In experiments on GaTe0.5Se0.5 (alloy, monoclinic, C2/m), the band gap is 1.8 eV (nanostructure, photoluminescence). According to DFT (LDA), Ga2TeSe in P-6m2 (under 4 GPa) (remark: doubtful: the gap is so narrow that the bands may be crossed or inverted) has a calculated band-gap energy of 0.0 eV.
According to GFN1-xTB (tight binding), Ti3SiSe8 in C2/m (-2.4% isotropic strain within the (100) plane) has a calculated band-gap energy of 0.0 eV.
As measured, unstrained Al2Cu (Al2Cu type, I4/mcm) has a band gap of 0 eV (a metal, no gap). According to r2SCAN+D4, fluorite-type Al2Cu in Fm-3m (-3% isotropic strain within the (001) plane) has a calculated band-gap energy of 0.0 eV.
Experimentally, SnO2 (P42/mnm) has a band gap of 3.5 eV (approximate). According to LAK, rutile tin(IV) oxide in P42/mnm has a calculated band-gap energy of 1.7 eV.
At the DFT (LDA) level, W3Mo in P2/m (+1.5% uniaxial strain along [100], other dimensions held) shows a calculated band-gap energy of 0.0 eV.
At the DFT-PBEsol level, Y3Sc2InN6 in Pm (+1.8% shear strain between [100] and [010]) shows a calculated band-gap energy of 0.5 eV.
According to DFT (r2SCAN), TeMoO6 in P4/mmm (under 5 GPa) has a calculated band-gap energy of 0.2 eV.
According to HSE06@PBE, NaAgBr2 in P4/mmm has a calculated band-gap energy of 2.3 eV.
At the rev-vdW-DF2 level, B4C2Sn in R3m shows a calculated band-gap energy of 0.0 eV.
According to DFT-PBE, TiMoC2 in R-3m (same cell size and shape as VMoC2) has a calculated band-gap energy of 0.0 eV.
At the DFT-PBEsol level, CrFe3O6 in R3 (+2% isotropic strain within the (0001) plane) shows a calculated band-gap energy of 0.3 eV.
According to HSE06@PBE, MgZnSe2 in Cm (uniaxial [001] strain of +2.4%, laterally clamped) has a calculated band-gap energy of 2.7 eV.
According to DFT-PBE, NaAg3I4 in P-43m (+1.5% biaxial strain in the (001) plane) has a calculated band-gap energy of 1.8 eV.
At the HSE06@PBE level, a two-dimensional (2D) nanosheet of WMoS4 (biaxial strain ε∥ = +1%) shows a calculated band-gap energy of 2.1 eV.
According to DFT (r2SCAN), Pb2ZrSnO6 in P4mm (+1% isotropic strain within the (110) plane) has a calculated band-gap energy of 2.7 eV.
When unstrained AlSb (F-43m) is measured, the band gap is 1.65 eV (indirect). According to DFT (r2SCAN), AlSb (aluminium antimonide) (-1.5% strain applied along the [001] axis) has a calculated band-gap energy of 1.3 eV.